DFT-r2SCAN gives Hf3TaC4 (space group Pmmm) a mean atomic volume of 12.1 Å³/atom.
GAM predicts that ordered In0.5Ga0.5Bi (space group I-42d) has a mean atomic volume of 40.1 Å³/atom.
DFT-HSE06 gives Ca2CdTeO6 (space group Fm-3m) a mean atomic volume of 13.5 Å³/atom.
DFT-HSE06 gives Ca2ZnPtN (space group P4/mmm) a mean atomic volume of 18.4 Å³/atom.
DFT-HSE06 gives B2 PdCu (space group Pm-3m) (at a pressure of 4 GPa) a mean atomic volume of 13.2 Å³/atom. Experiment gives PdCu (Pm-3m) at ambient pressure a volume of 13.34 Å³/atom (diffraction).
DFT-r2SCAN gives AgBi3S6 (space group P-1) a mean atomic volume of 24.8 Å³/atom.
DFT-PBEsol gives FeCoSn2Si2 (space group C2) a mean atomic volume of 14.8 Å³/atom.
MS2 predicts that Sc2AlHg (space group Fm-3m) has a mean atomic volume of 20.5 Å³/atom.
BEEF-vdW predicts that ordered HgS0.8Se0.2 (space group I4/mmm) has a mean atomic volume of 23.1 Å³/atom.
DFT-PBEsol predicts that LaY4Cd (space group P4/mmm) has a mean atomic volume of 29.7 Å³/atom.
vdW-DF-cx gives MnAu5 (space group P-62m) a mean atomic volume of 16.7 Å³/atom.
r²SCAN+rVV10 gives Ba2BiInS5 (space group Cmc21) a mean atomic volume of 27.2 Å³/atom. Measurements on Ba2BiInS5 (Cmc21) find a volume of 27.36 Å³/atom (293 K, diffraction).
rVV10 predicts that CdGe2SeTe2 (space group P3m1) has a mean atomic volume of 27.8 Å³/atom.
DFT-PBEsol predicts that Zr4RhCu (space group Cmmm) has a mean atomic volume of 18.7 Å³/atom.
HSE12+SOC gives MgYCuP2 (space group Cm) a mean atomic volume of 19.0 Å³/atom.
DFT-PBEsol gives NaScO2 (space group P63/mmc) a mean atomic volume of 11.7 Å³/atom. When NaScO2 (R-3m) is measured, the volume is 11.77 Å³/atom (diffraction).
DFT (LDA) predicts that W (space group Pm-3n) (biaxially strained by +1.2% in the (110) plane) has a mean atomic volume of 15.8 Å³/atom. Experimentally, unstrained W (Pm-3n) has a volume of 16.42 Å³/atom (diffraction).
MACE-MPA-0 (machine-learned potential) predicts that FeMn2Pt2Ni4 (space group Immm) (remark: not the ground state) has a mean atomic volume of 12.8 Å³/atom.
r²SCAN+SOC gives Sr2CdAgIn2 (space group Cm) a mean atomic volume of 28.4 Å³/atom.
DFT-r2SCAN gives Al2Se5 (space group I4/m) a mean atomic volume of 25.2 Å³/atom.
optPBE-vdW gives SrAl2P2 (space group P63/mmc) a mean atomic volume of 23.2 Å³/atom.
SevenNet-l3i5 (machine-learned potential) gives Sc6O (space group P-31m) (-4.5% [0001] uniaxial strain) a mean atomic volume of 19.9 Å³/atom.
DFT-HSE06 gives MgMoN2 (space group P63/mmc) (+1.5% biaxial strain in the (10-10) plane) a mean atomic volume of 9.7 Å³/atom. Experiment gives unstrained MgMoN2 (P63/mmc) a volume of 9.68 Å³/atom (298 K, diffraction).
r²SCAN+D3(BJ)-ATM+SOC gives ordered BeS0.2Se0.8 (space group R3m) a mean atomic volume of 16.4 Å³/atom.
MS1 gives BaCa4Bi2O2 (space group Pmm2) a mean atomic volume of 26.9 Å³/atom.
HISS gives Nb10CoRh (space group C2/m) a mean atomic volume of 16.7 Å³/atom.
DFT-HSE06 predicts that LaY3Se6 (space group Fdd2) has a mean atomic volume of 30.4 Å³/atom.
revTPSS predicts that TiVCr4 (space group F-43m) has a mean atomic volume of 12.5 Å³/atom.
AM05+U gives Cu3NbSe3Te (space group R3m) a mean atomic volume of 23.5 Å³/atom.
DFT-HSE06 predicts that K2HgSnSe4 (space group I-42m) (biaxially strained by -1.5% in the (001) plane) has a mean atomic volume of 28.8 Å³/atom. In the lab, unstrained K2HgSnSe4 (I-42m) shows a volume of 28.27 Å³/atom (diffraction).
SevenNet-l3i5 (machine-learned potential) gives Nb4InC2Te (space group P-6m2) a mean atomic volume of 16.5 Å³/atom.
r²SCAN+D3(BJ) gives ordered In0.5Ga0.5BN2 (space group I-42m) a mean atomic volume of 9.1 Å³/atom.